Simulation summary

| Compound | Symmetry | System | observed | Functional | Result |
|---|---|---|---|---|---|
| monoclinic MnTi2Se4 | C2/m, No. 12 | spin-parallel state | - | AM05 | volume 18.7 Å³ per atom |
| Ge2SeTe | - | sheet, -1.5% uniaxial strain along a shortest lattice vector | - | DFT-HSE06 | calculated band gap 0.81 eV |
| cubic PuAl3 | Pm-3m, No. 221 | (001) in-plane biaxial strain of +1.5% | - | MACE-MPA-0 (machine-learned potential) | energy relative to the unstrained cell 4.180 meV/atom; mean in-plane stress, positive in tension 2.219 GPa |
| calcium titanate-type magnesium aluminate | - | (001) in-plane biaxial strain of +2.4% | unstrained MgAl2O4 (Fd-3m): volume 9.45 Å³/atom (diffraction) | DFT-PBEsol | volume 8.9 Å³ per atom |
| tetragonal FePd2Ni5 | I4/mmm, No. 139 | - | - | SOGGA | calculated band gap 0.00 eV |
| cubic NbNi4Al | F-43m, No. 216 | - | - | DFT-HSE06 | density of states within about 0.2 eV of the Fermi level 0.795 states/eV per atom; shear modulus (Hill average) 62.38 GPa; Young's modulus (Hill average) 170.3 GPa; elastic constant C11 286.2 GPa; elastic constant C12 172.3 GPa; elastic constant C44 66.29 GPa |
| tetragonal WPtNi4Si6 | P4mm, No. 99 | - | - | DFT-PBEsol | volume 12.4 Å³ per atom |
| orthorhombic ZrPdSi | Pnma, No. 62 | (001) in-plane biaxial strain of +4.5% | - | DFT-HSE06 | energy relative to the unstrained cell 59.27 meV/atom; mean in-plane stress, positive in tension 11.90 GPa |